| Formula | Symmetry | lab value | Theory | Volume [Å³/atom] |
|---|---|---|---|---|
| FeF3 | Pnma | FeF3 (R-3c): volume = 12.98 Å³/atom (diffraction) | r2SCAN+U | 13.1 |
| Tl2CuNiCl6 | I4/m | - | r2SCAN+U | 23.5 |